Experiment gives Na2MnGe2Se6 (I4/mcm) a = 7.772, c = 19.077 Å (153 K, diffraction). Calculations on Na$_2$MnGe$_2$Se$_6$ (space group I4/mcm) with DFT (r2SCAN) yield a lattice constant a of 7.856 Å and a lattice constant c of 19.118 Å.
When NiSi (Pnma) is measured, the bulk modulus is 165 GPa (powder, 300 K, synchrotron X-ray diffraction in a diamond anvil cell). Calculations on MnP-type nickel monosilicide with HSE06+D3 yield a bulk modulus of 199 GPa.
Calculations on Sm2Mn3Sb4S12 (space group C2/m) with DFT (PBEsol) (remark: 4f moments left out) yield a spin moment of Mn of 3.92 μB.
Calculations on orthorhombic Bi2ZnB2O7 (space group Pba2) with optB88-vdW yield an isotropic shear modulus of 46.2 GPa, an isotropic Young's modulus of 120 GPa, an isotropic Poisson's ratio of 0.303, an elastic constant C11 of 169 GPa, an elastic constant C12 of 68.2 GPa and an elastic constant C13 of 69.2 GPa.
Experimentally, Ba2YTaO6 (Fm-3m) has a band gap of 4.6 eV (powder, diffuse reflectance). With r2SCANh, we obtain for cubic barium yttrium tantalate a theoretical band gap of 4.85 eV.
In the lab, CsVO3 (Pbcm) shows a volume of 19.11 Å³/atom (diffraction). With PBE+D3, we obtain for CsVO$_3$ (cesium vanadium trioxide) (space group Pbcm) a volume of 19.5 Å³/atom.
Experimentally, Ba2YInSe5 (Cmc21) has a volume of 29.37 Å³/atom (153 K, diffraction). With rev-vdW-DF2, we obtain for Ba$_2$YInSe$_5$ (space group Cmc2$_1$) a volume of 29.7 Å³/atom.
Experiment gives CsHoZnTe3 (Cmcm) a band gap of 2.12 eV (approximate value). With an optimally tuned hybrid, we obtain for CsHoZnTe3 (space group Cmcm) (on the r2SCAN+rVV10 structure) (remark: 4f levels left out) a theoretical band gap of 2.63 eV.
Calculations on α-aluminium oxide hydroxide with hybrid DFT (HSE06) yield a theoretical least direct gap of 7.67 eV.
Calculations on orthorhombic BeSiN2 (space group Pna21) with BEEF-vdW yield a formation energy of -1.17 eV/atom.
With revPBE+D3, we obtain for RbClO$_3$ (rubidium chlorate) (space group R3m) a highest phonon at Γ with LO-TO splitting of 968 cm⁻¹.
With PBE0, we obtain for EuBiW2O9 (space group Pnma) a net magnetic moment of 0.46 μB/atom.
With OFR2, we obtain for orthorhombic heptachromium tricarbide a net magnetic moment of 0.00 μB/atom.
Measurements on Sb2O3 (Fd-3m) find a formation enthalpy of -1.493 eV/atom (senarmontite, 298 K). Calculations on senarmontite (antimony sesquioxide) with DFT (PBE) yield a formation energy of -1.28 eV/atom.
Experimentally, YB2 (P6/mmm) has a volume of 11.98 Å³/atom (diffraction). Calculations on AlB2-type yttrium diboride with vdW-DF-cx yield a volume of 12.0 Å³/atom.
Calculations on antifluorite diberyllium boride with revTPSS yield an elastic constant C33 of 264 GPa, an elastic constant C44 of 134 GPa and an elastic constant C66 of 134 GPa.
Experiment gives Bi12TiO20 (I23) a C44 of 24 GPa (295 K). Calculations on sillenite Bi$_{12}$TiO$_{20}$ with revTPSS yield an elastic constant C33 of 123 GPa, an elastic constant C44 of 25.2 GPa and an elastic constant C66 of 25.2 GPa.
With r2SCAN+rVV10, we obtain for Ca$_3$Fe$_2$Si$_3$O$_{12}$ (space group Ia$\bar{3}$d) a cohesive energy of 6.20 eV per atom.
Experimentally, HfSi (Pnma) has a volume of 16.97 Å³/atom (diffraction). Calculations on FeB-type hafnium monosilicide (space group Pnma) with AM05 yield a volume of 16.6 Å³/atom.
In experiments on Ca2ZnSi2O7 (P-421m), the refractive index is 1.6718 (hardystonite, at 589 nm, in the basal plane). Calculations on Ca$_2$ZnSi$_2$O$_7$ (space group P$\bar{4}$2$_1$m) with HSE06+D3 (remark: of the electrons alone, at long wavelengths) yield a refractive index of 1.67 and a birefringence of 0.00721.
Measurements on LaOCl (P4/nmm) find a volume of 19.47 Å³/atom (293 K, diffraction). With PBE0, we obtain for tetragonal LaOCl (space group P4/nmm) a volume of 19.6 Å³/atom.
Experiment gives Ca2Fe2O5 (Pnma) a formation enthalpy of -511.3 kcal/mol (298 K). With DFT (PBEsol), we obtain for Ca2Fe2O5 (space group Pnma) a formation energy of -2.13 eV/atom.
Experimentally, SmBiW2O9 (Pnma) has a volume of 14.09 Å³/atom (293 K, diffraction). With DFT-LDA, we obtain for SmBiW2O9 (space group Pnma) a volume of 13.6 Å³/atom.
As measured, Rh2FeSn (I4/mmm) has a = 4.15, c = 6.912 Å (tetragonally distorted Heusler, 293 K). Calculations on Rh$_2$FeSn (space group I4/mmm) with HSEsol yield a lattice constant a of 4.114 Å and a lattice constant c of 6.865 Å.